Computed values

| formula | symmetry | system | measured | functional | remark | result |
|---|---|---|---|---|---|---|
| AlSb | F-43m | +0.75% shear strain between [110] and [001] | unstrained AlSb (F-43m): highest zone-centre phonon = 319 cm⁻¹ (infrared reststrahlen reflectivity) | r2SCAN | without LO-TO splitting | highest optical phonon frequency at Γ 315 cm-1 |
| CaN2Cl2 | C2/m | - | - | G0W0+BSE | - | optical gap (lowest bright exciton) 8.047 eV; BSE refractive index at 589 nm 1.550 |
| ordered Hf₁.₅Ti₀.₅Rh | P4mm | - | - | PBEsol | - | bulk modulus B 163 GPa |
| Y₃Au₂Ge | P4/mmm | - | - | rev-vdW-DF2 | doubtful: it includes the strain energy of another functional's geometry | formation enthalpy -0.85 eV/atom |
| InGa4As2Sb3 | R3m | +1.5% uniaxial strain along [0001], other dimensions held | - | HSE06 | - | energy difference ΔE with respect to the unstrained lattice 2.260 meV per atom; axial stress under uniaxial loading (tensile positive) 1.717 GPa |
| LaIrSb | P6₃/mmc | - | - | r2SCAN | - | electronic DOS in a window of about ±0.2 eV centered on the Fermi energy 0.972 states/eV per atom; intraband plasma frequency ωp (isotropic average) 4.113 eV; ħω_p,ab 4.346 eV; Drude plasma energy ħω_p along the c axis 3.602 eV; bulk resistivity × MFP, directional mean 12.22 10⁻¹⁶ Ω m²; resistivity–mean free path product in the basal plane 12.25 10⁻¹⁶ Ω m² |
| Sn₂Pb₃GeTe₆ | P1 | - | - | PBEsol | doubtful | CBM effective mass 0.15 m₀ |
| LaCuZnGa2 | I-4m2 | - | - | vdW-DF3-opt1 | - | mean atomic volume 18.4 A^3/atom |
| BaSrCaFeS₆ | F4̄3m | - | - | PBEsol | - | formation enthalpy -1.18 eV/atom |
| Au₂SiSe₃ | Cmc2₁ | - | - | HSE06 | doubtful: it relaxed to a cell whose proportions differ from the given one's by over 8% | computed band gap Eg 2.51 eV |
| AuInPd₂ | P4mm | - | - | r2SCAN | doubtful | average Fermi velocity 7.817 10⁵ m/s |
| Mg₃Cu₃Ge | R3̄m | - | - | mBEEF | - | mean atomic volume 16.3 A^3/atom |
| In₄GaAs₂Sb₃ | R3m | - | - | PBEsol | - | shear modulus (VRH average) 22.93 GPa; Young's modulus (Voigt–Reuss–Hill average) 59.41 GPa; elastic constant C11 81.95 GPa; elastic constant C12 33.69 GPa; elastic constant C13 28.67 GPa; elastic constant C33 89.86 GPa |
| kesterite CdAg₂SnS₄ | - | - | - | DD-RSH-CAM+SOC | - | computed band gap Eg 1.82 eV |
| YPt₃P | P4mm | -3% biaxial strain in the (001) plane | - | optB86b-vdW | - | electronic DOS in a window of about ±0.2 eV centered on the Fermi energy 0.394 states/eV per atom; energy difference ΔE with respect to the unstrained lattice 30.49 meV per atom; mean biaxial stress (tension positive) -9.985 GPa |
| TiPt₃ | I4/mmm | - | - | rMS-RPBEl | - | formation enthalpy -0.89 eV/atom |
| Mg₂GeSiAs₄ | I4̄2m | - | - | HSE06 | doubtful | hole effective mass (harmonic mean over directions) 0.413 m₀ |
| ZrTaPt | P4/nmm | - | - | PBEsol | - | elastic constant C33 185.4 GPa; elastic constant C44 43.71 GPa; ν_VRH 0.403; polycrystalline longitudinal sound velocity 3.949 km/s; transverse elastic wave velocity in the polycrystal 1.589 km/s; Debye temperature (elastic) 202.3 K |
| CaMgPtGe₂ | I4̄m2 | - | - | PBEsol | - | resistivity–mean free path product in the basal plane 17.84 10⁻¹⁶ Ω m²; ρλ along the c-axis 21.07 10⁻¹⁶ Ω m²; ν_VRH 0.276; polycrystalline longitudinal sound velocity 4.526 km/s; transverse elastic wave velocity in the polycrystal 2.519 km/s; Debye temperature (elastic) 313.1 K |
| Sr₂Cr₃As₂O₂ | I4̄m2 | -3% biaxial strain in the (001) plane | - | HSEsol | - | computed band gap Eg 0.00 eV |
| Mg₂Au₄SeS₇ | P1 | - | - | PBEsol | - | formation enthalpy -0.45 eV/atom |
| Ag₄S₅O | C2 | - | - | PBEsol | - | mean atomic volume 18.4 A^3/atom |
| BeCu₂BrCl₃ | Cm | -1.6% biaxial strain in the (010) plane | - | PBEsol | without LO-TO splitting | highest optical phonon frequency at Γ 549 cm-1 |
| MgLaNi₂P₂ | P3̄m1 | - | - | HSE06 | without LO-TO splitting | highest optical phonon frequency at Γ 321 cm-1 |